- ordered Sr0.75Ca0.25Se [Cmmm], -2.4% biaxial strain in the (001) plane: DFT (PBE) strain energy E_s 10.55 meV atom⁻¹, average in-plane stress (tensile positive) -2.280 GPa
- TaWMoS6 [P3m1], +0.75% biaxial strain in the (0001) plane: rVV10 cell volume per atom 19.1 Å³/atom
- HfTaSe4 [C2/m]: PBE+D3(BJ) lattice parameter along the a axis 13.65 angstrom, b lattice parameter 3.559 angstrom, cell length c 6.196 angstrom, density 8.345 g cm⁻³, average distance from each atom to its closest neighbor 2.613 angstrom, β (conventional cell) 116.8 °
- TaMoC2 [P4/mmm], on the lattice of ZrTaC2: r2SCAN meta-GGA elastic stiffness constant C13 103.2 GPa, elastic stiffness constant C33 445.4 GPa, elastic stiffness constant C44 146.5 GPa, Poisson's ratio ν_H in the Hill approximation 0.212, speed of sound (longitudinal, polycrystalline) 6.261 km/s, transverse wave speed c_T in a polycrystalline solid 3.784 km/s
- GeSi11 [P3m1]: GFN1-xTB (tight binding) bulk modulus B_0 83 GPa
- Ti4AlSi3 [Pm], -2.4% biaxial strain in the (010) plane: DFT-LDA electronic density of states near the Fermi level (within about 0.2 eV) 0.523 states/eV per atom
- CaMnFeBi2 [I-4m2]: PET-OMat-S (machine-learned potential) G_VRH 15.93 GPa, VRH Young's modulus 42.63 GPa, elastic stiffness constant C11 52.86 GPa, elastic stiffness constant C12 40.50 GPa, elastic stiffness constant C13 35.53 GPa, elastic stiffness constant C33 67.67 GPa
- Na2Be3S4 [P-6m2]: DFT (PBE) computed smallest valence-to-conduction band gap at the same k-point 2.461 eV
- manganese selenide [Cmc21]: optB88-vdW+U (remark: doubtful) average electron effective mass 0.95 m_e
- YSc2InN4 [I4/mmm], +2.25% shear strain between [110] and [001]: DFT (PBEsol) (remark: without LO-TO splitting) highest Γ-point phonon frequency 538 cm⁻¹
- defect chalcopyrite cadmium indium telluride: DFT (PBE) average electron effective mass 0.09 m_e; vs observed: electron mass = 0.15 m_e (approximate, thermoelectric power)
- TlInSSe [P4/mmm], +3.6% biaxial strain in the (100) plane: DFT (PBE) cell volume per atom 26.5 Å³/atom
- NiAs-type AlP [P63/mmc], +0.5% biaxial strain in the (0001) plane: r2SCAN meta-GGA cell volume per atom 16.1 Å³/atom
- CaFeSi2O6 [C2/c]: PBE+U net magnetic moment μ 0.40 μB per atom
- tungstenite (tungsten disulfide) [P63/mmc], -2.25% uniaxial strain along [11-20]: SevenNet-l3i5+D3(BJ) (machine-learned potential) cell volume per atom 17.4 Å³/atom; vs observed: unstrained WS2 (P63/mmc): volume = 17.68 Å³/atom (diffraction)
- CuScBr4 [C2/m]: MACE-MPA-0+D3(BJ) (machine-learned potential) formation enthalpy -1.44 eV/atom